Calculated properties

[HSE06 hybrid DFT] NiAlS2 (I212121, no. 24): calculated bandgap energy = 1.65 eV
[HSE06 hybrid DFT] KPbBi (Imm2): calculated bandgap energy = 0.00 eV
[r2SCAN meta-GGA] HfNb3C2As2 (P3m1, no. 156): calculated bandgap energy = 0.00 eV
[HSE06 hybrid DFT] BaAg2SiSeS3 (Cm, no. 8): calculated bandgap energy = 1.82 eV
[GW (G0W0 from r2SCAN)] lanthanum niobate (I41/a, no. 88): calculated bandgap energy = 6.41 eV [expt.: LaNbO4 (monoclinic fergusonite, C2/c): band gap 4.35 eV (powder, UV-vis diffuse reflectance)]
[HSE06 hybrid DFT] Sr6BiSb2P (P21/c, no. 14): calculated bandgap energy = 1.20 eV
[r2SCAN meta-GGA] Γ-Fe4Zn9: calculated bandgap energy = 0.00 eV
[r2SCAN meta-GGA] Zr2MnGe2 (C2/m): calculated bandgap energy = 0.00 eV
[HSE06 hybrid DFT] CsThS2F (P21/m, no. 11): calculated bandgap energy = 3.90 eV
[HSE06 hybrid DFT] CsCrUO6(OH)·H2O (P21/c, no. 14): calculated bandgap energy = 3.89 eV
[r2SCAN+rVV10] BaSn2Bi2 (I4/mmm, no. 139): calculated bandgap energy = 0.00 eV
[r2SCAN meta-GGA] HfZrCu2 (P4/mmm): calculated bandgap energy = 0.00 eV